formula  symmetry  case  method  remark  result  lab value
GaBP<sub>2</sub>  R3m, No. 160  -  PBEsol  doubtful: it includes the strain energy of another functional's geometry  formation energy -0.13 eV/atom  -
CaRuN<sub>2</sub>  R3m, No. 160  fixed PbRuN<sub>2</sub> cell  PBE  -  density of states within about 0.2 eV of the Fermi level 0.363 states/eV per atom; mean Fermi velocity 2.373 10⁵ m/s  -
BiMn<sub>2</sub>SbO<sub>6</sub>  Cm, No. 8  -  PET-OMat-S (machine-learned potential)  -  shear modulus (Hill average) 35.85 GPa; Young's modulus (Hill average) 93.01 GPa  -
ordered Ge<sub>0.75</sub>Sn<sub>0.25</sub>  P6<sub>3</sub>mc, No. 186  -  PBE  -  lowest optical phonon at the zone centre (negative if imaginary) 37.22 cm⁻¹  -
ZrNiSi<sub>2</sub>  Pmn2<sub>1</sub>, No. 31  -  MACE-MPA-0 (machine-learned potential)  -  volume 14.3 Å³/atom  -
beta-HgS  F-43m  -  PBE  -  volume 27.1 Å³/atom  volume = 25.05 Å³/atom (diffraction)
AlSbO<sub>4</sub>  P3<sub>2</sub>21, No. 154  -  SevenNet-l3i5 (machine-learned potential)  -  volume 16.1 Å³/atom  -
ordered Al<sub>0.5</sub>Ga<sub>0.5</sub>N  P3m1, No. 156  under uniaxial strain of -1% in the [1-100] direction  TASK  -  mean electron effective mass 0.25 m_e  -
Rb<sub>6</sub>ClBr<sub>5</sub>  C2/m, No. 12  -  HSE06@PBE  -  calculated smallest direct gap 5.297 eV  -
AuHgH<sub>3</sub>  Pm-3m, No. 221  -  PET-MAD-S 1.6 (machine-learned potential)  -  lowest optical phonon at the zone centre (negative if imaginary) -243.8 cm⁻¹  -
Li6SiWO8  P-42m  -  r2SCAN  -  mean electron effective mass 2.46 m_e  -
CdHgSTe  Pmm2  +0.5% biaxial strain in the (001) plane  WC  -  calculated band gap 0.00 eV  -